Simulation summary

Formula & Symmetry & Case & Theory & Remark & Calculated minimum direct band gap [eV] & expt. \\
\hline
tetragonal PbCd2Hg2Se5 & I-4m2, #119 & - & HSE06 & - & 0.904 & - \\
monoclinic Li2Mg2TlGaO6 & C2, #5 & - & HSE06 & - & 3.628 & - \\
rhombohedral GaAlB3N5 & R3m, #160 & - & HSE06 & - & 4.819 & - \\
cubic GaSb & - & pressure: 4.5 GPa & PBEsol & - & 0.544 & GaSb (sphalerite, F-43m) at ambient pressure: band gap 0.68 eV (298 K) \\
trigonal GaAl2N3 & P3m1, #156 & pressure: 4.5 GPa & r2SCAN & - & 3.692 & GaAl2N3 (alloy, P63mc): band gap 4.87 eV (film, optical transmittance and reflectance) \\
antifluorite Mg2Si & - & under +4.5% shear between [001] and [110] & v2-sregTM & doubtful: the gap is so narrow that the bands may be crossed or inverted & 1.921 & unstrained Mg2Si (Fm-3m): smallest direct gap 2.17 eV (roughly, at 77 K, by reflectivity) \\
trigonal ordered ZnS0.5Se0.5 & P3m1, #156 & biaxially strained by +1% in the (0001) plane & WC & - & 1.339 & - \\
cubic ordered CsCl0.25Br0.75 & Pm-3m, #221 & - & DD-r²SCANH & - & 7.606 & - \\